Calculated properties

When CaLaY2Te4 (P2/m) is calculated with PET-OMat-S (machine-learned potential), the volume is 31.2 Å3/atom.
We ran EAM (force field) on PtAg6 (R-3m) (at 10 GPa) and found that its volume is 15.6 Å3/atom.
When Na2BrI (R-3m) is calculated with SevenNet-l3i5 (machine-learned potential), the volume is 31.2 Å3/atom.
We ran PET-MAD-S 1.6 (machine-learned potential) on S1 Sc4 Se2 Si1 (Cmmm) and found that its volume is 19.9 Å3/atom.
We ran DFT (PBEsol) on Cr2 Mo4 Ta3 (P3̄m1) and found that its volume is 15.2 Å3/atom.
We ran r2SCAN meta-GGA on As2 Ga1 In3 N2 (Pmm2) and found that its volume is 20.1 Å3/atom.
When Co2 Ga1 Sc1 (Cmcm) is calculated with DFT (PBEsol), the volume is 13.5 Å3/atom.
As measured, C7H10N2O2 (P-1) at ambient pressure has a volume of 8.66 Å³/atom (150 K, diffraction). We ran r2SCAN+D3(BJ) on C₇H₁₀N₂O₂ (P1̄) (at 6 GPa) and found that its volume is 6.7 Å3/atom.